With r2SCAN+D4, we obtain for WMoS4 (Pmm2) a calculated Kane energy at the minimum direct band gap of 2.05 eV and a calculated absorption onset offset E$_{onset}$ − E$_g$ of 0.48 eV. With r2SCAN+rVV10, we obtain for In2(CH3)4(B12H12) (P-1) a magnetic moment of 0.0 μB per atom. With PBEsol, we obtain for CsAu(IO3)4 (P1) an E$_f$ of -0.5 eV per atom. With HSE06, we obtain for CsClO3 (R3m) a calculated E$_g$ (direct) of 6.98 eV. Calculations on Li2Si6O13 (C2) with r2SCAN+rVV10 yield a calculated E$_g$ (direct) of 5.90 eV. With r2SCAN, we obtain for Y$_3$PS$_3$ (Pm$\bar{3}$m) a calculated bandgap energy of 0.5 eV. Calculations on TlCuO (I-4m2) with r2SCAN yield a conduction-band effective mass of 0.50 m_e. With r2SCAN, we obtain for Fe$_3$V$_3$AsSe$_3$ (R3m) an average volume per atom of 17 Å3/atom. Calculations on Ca4Si3O9(OH)2 (Ama2) with r2SCAN yield an average volume per atom of 12 Å3/atom. In experiments on it, the volume is 12.09 Å³/atom (296 K, diffraction). Calculations on BaIn$_2$Te$_4$ (I$\bar{4}$) with r2SCAN+rVV10 yield a DOS effective mass of electrons m$_{de}$ of 0.33 m_e, a m*$_e$ along the lightest axis of 0.21 m_e, a maximum directional electron effective mass of 0.96 m_e, a splitting between the lowest and next conduction bands at the conduction band minimum of 1.47 eV, a density of states effective mass of holes m$_{dh}$ of 0.97 m_e and a hole effective mass in the lightest direction of 0.88 m_e. Calculations on the cesium zinc antimonide CsZn₄Sb₃ (P4̄3m, No. 215) with r2SCAN yield a magnetic moment of 0.0 μB per atom. With HSE06, we obtain for wurtzite AlSb a calculated bandgap energy of 1.6 eV. Measurements on AlSb (F-43m) find a band gap of 1.63 eV (300 K).